compound & space group & case & method & remark & result & experiment \\
\hline
Se2Te2VZr & - & two-dimensional structure & WC & doubtful & work function φ 4.88 eV & - \\
TiMoSi & P-62m & - & PET-OMat-S (machine-learned potential) & - & formation energy -0.60 eV per atom & - \\
trigonal C6Si5Sn & P3m1 & - & PET-OMAD-S+D3(BJ) (machine-learned potential) & - & frequency of the lowest Γ-point optical mode (negative values denote imaginary frequencies) 85.22 cm⁻¹ & - \\
rhombohedral Al3LuO6 & R3 & - & r2SCAN & - & electron band mass 0.42 m_e & - \\
Sn3SSe2 & Immm & - & PET-MAD-S 1.6 (machine-learned potential) & - & frequency of the lowest Γ-point optical mode (negative values denote imaginary frequencies) -102.9 cm⁻¹ & - \\
hexagonal AlLiO2 & P63/mmc & - & HSE06 & - & calculated smallest direct gap 5.726 eV & - \\
fcc Ni & - & - & PBEsol & - & DOS near E_F (about ±0.2 eV) 1.717 states/eV per atom; average band velocity magnitude at E_F 2.781 10⁵ m/s; DOS spin polarization near E_F -79.16 %; maximum site-projected spin moment 0.656 μ_B & ordered moment = 0.6 μB (for Ni, reduced to saturation at 0 K) \\
tetragonal Ca2CuO4Sb & P4/mmm & at 20 GPa & PBE & - & cell volume per atom 11.8 A^3/atom & - \\
cubic NbO6SnSr2 & Fm-3m & - & PBE & - & formation energy -2.45 eV per atom & - \\
YVO3 & Pnma & started as P21/c & PBEsol & - & ρ 5.706 g/cc; average nearest-neighbour interatomic distance 2.033 Å; lattice parameter a 5.581 Å; lattice parameter b 7.530 Å; lattice parameter c 5.203 Å; minimum distance from V to any other atom 1.981 Å & a = 5.605, b = 7.573, c = 5.277 Å (295 K, synchrotron powder diffraction, on the paper's own axes) \\
cubic CsF6KPt & F-43m & +3% uniaxial strain along [111], other dimensions held & rSCAN & - & calculated smallest direct gap 3.234 eV & - \\
tetragonal Ge2PbSi & P-4m2 & +0.5% uniaxial strain along [110] & AM05 & - & strain-induced change in total energy 0.119 meV per atom; uniaxial stress (tension positive) 0.307 GPa & - \\
zinc-blende NNb & - & - & MACE-MPA-0 (machine-learned potential) & - & energy relative to wurtzite 1.59 meV per atom & - \\
Hf2ZrNb2N5 & Immm & +1.5% biaxial strain in the (001) plane & PBE & doubtful: the k-mesh, or the interpolation on it, may be too coarse & DOS near E_F (about ±0.2 eV) 0.459 states/eV per atom & - \\
As2Te3 & - & two-dimensional structure, -0.8% biaxial strain in its plane & PBEsol & - & frequency of the lowest Γ-point optical mode (negative values denote imaginary frequencies) 38.07 cm⁻¹ & - \\
Ga2TeSe & - & sheet & revPBE & without LO-TO splitting & maximum zone-center phonon frequency (no LO-TO splitting) 273 cm⁻¹ & - \\
B2 CdGd & - & - & LDA & - & DOS near E_F (about ±0.2 eV) 1.418 states/eV per atom; average band velocity magnitude at E_F 2.402 10⁵ m/s; DOS spin polarization near E_F 1.65 %; maximum site-projected spin moment 7.054 μ_B & - \\
GeI2LaY & - & two-dimensional structure & SevenNet-l3i5 (machine-learned potential) & - & formation energy -1.34 eV per atom & - \\
delafossite AlCuO2 & R-3m & - & r2SCAN & - & cell volume per atom 9.9 A^3/atom & volume = 10.04 Å³/atom (diffraction) \\
Pt5PdGe2Si & Amm2 & at 3 GPa & r2SCAN & - & lattice parameter a 3.594 Å; lattice parameter b 11.39 Å; lattice parameter c 6.541 Å; ρ 15.57 g/cc; average nearest-neighbour interatomic distance 2.482 Å; d_min(Si–first shell) 2.484 Å & - \\
GeC7 & P-6m2 & - & PBE+D3(BJ) & - & cell volume per atom 10.9 A^3/atom & - \\
α-cristobalite-like CO2 & P41212 & -1.2% biaxial strain in the (001) plane & GW (G0W0@PBE) & - & calculated smallest direct gap 9.843 eV & - \\
trigonal AsGa3NP & P3m1 & - & r2SCAN & - & DOS near E_F (about ±0.2 eV) 0.064 states/eV per atom & - \\
GaTe & - & sheet, -1% biaxial strain in its plane & PBEsol & without LO-TO splitting & maximum zone-center phonon frequency (no LO-TO splitting) 292 cm⁻¹ & - \\
antifluorite Na2S & Fm-3m & - & PET-OMat-S (machine-learned potential) & - & cell volume per atom 23.6 A^3/atom & volume = 23.39 Å³/atom (diffraction) \\
Pb2HfTiO6 & P4/mmm & at 6 GPa & PBEsol & - & lattice parameter a 3.994 Å; lattice parameter c 7.906 Å; ρ 9.702 g/cc; average nearest-neighbour interatomic distance 2.117 Å; d_min(Pb–first shell) 2.748 Å; longest Pb bond length in the first coordination shell 2.872 Å & - \\
cubic Bi2Sn3 & Pn-3m & on the lattice of Hg3Bi2 & PBE & - & average nearest-neighbour interatomic distance 3.081 Å; avg. NN distance at the Sn site (4 neighbors) 3.081 Å & - \\
trigonal SeTeZn2 & P3m1 & - & PBEsol & - & hole effective mass m_h* harmonically averaged over directions 0.210 m_e; shear modulus (VRH average) 25.47 GPa; E_VRH 66.48 GPa; C11 92.64 GPa; C12 42.16 GPa & - \\
alpha-Si3N4 & P31c & +2.4% uniaxial strain along [0001], other dimensions held & GFN1-xTB (tight binding) & - & calculated smallest direct gap 4.809 eV & unstrained Si3N4 (P31c): optical gap = 5.6 eV (powder, diffuse reflectance edge) \\
orthorhombic CoF4Ni & Cmmm & - & PBE & - & shear modulus (VRH average) 29.35 GPa; E_VRH 80.54 GPa; maximum site-projected spin moment 2.503 μ_B & - \\
orthorhombic C4NbTi3 & Pmmm & +1.2% biaxial strain in the (001) plane & PBEsol & - & strain-induced change in total energy 4.859 meV per atom; average of the two in-plane principal stresses (tension taken as positive) 7.144 GPa & - \\
hexagonal La2O2S & - & +0.75% biaxial strain in the (0001) plane & PBE & - & cell volume per atom 20.1 A^3/atom & unstrained La2O2S (P-3m1): volume = 19.70 Å³/atom (diffraction) \\